- MgZnSSe (P3m1, no. 156), ε<sub>biax</sub> = +3% in the (0001) plane: HSE06@PBE calculated smallest direct gap 2.475 eV
- CaCdF4 (P4/mmm): DFT-HSE06 calculated smallest direct gap 6.382 eV
- cubic NaTaO<sub>3</sub>: HSE06@PBE calculated smallest direct gap 4.897 eV [expt.: NaTaO3 (perovskite, Pnma): band gap = 4.0 eV (approximate)]
- HfTiZr<sub>2</sub>S<sub>8</sub> (C222, no. 21): DFT-PBEsol (remark: doubtful: the gap is so narrow that the bands may be crossed or inverted) calculated smallest direct gap 0.098 eV
- PbSrZr2O6 (Cm): HSE06@PBE calculated smallest direct gap 5.277 eV
- Al<sub>4</sub>P<sub>3</sub>As (Amm2, no. 38): PW91 calculated smallest direct gap 1.495 eV
- Ba<sub>2</sub>SrHf<sub>3</sub>O<sub>9</sub> (Cmmm, no. 65): DFT-PBE calculated smallest direct gap 3.824 eV
- GeScSbSe4 (I-4m2), +2.4% uniaxial strain along [001], other dimensions held: DFT-PBEsol (remark: doubtful: the gap is so narrow that the bands may be crossed or inverted) calculated smallest direct gap 0.107 eV
- YTaO<sub>4</sub> (P2<sub>1</sub>, no. 4), ε<sub>biax</sub> = +2.4% in the (001) plane: HSE06@PBE calculated smallest direct gap 5.048 eV [expt.: unstrained YTaO4 (C2/c): band gap = 5.0 eV (transmittance)]
- cubic BaZrO<sub>3</sub>: HSE06@PBE calculated smallest direct gap 5.296 eV [expt.: smallest direct gap = 4.89 eV (cubic perovskite, UV-visible transmittance)]
- CaVAsO<sub>6</sub> (Cm, no. 8): DFT-r2SCAN calculated smallest direct gap 2.603 eV
- CaAl<sub>2</sub>TiO<sub>6</sub> (P4/mmm, no. 123): DFT-PBEsol calculated smallest direct gap 0.890 eV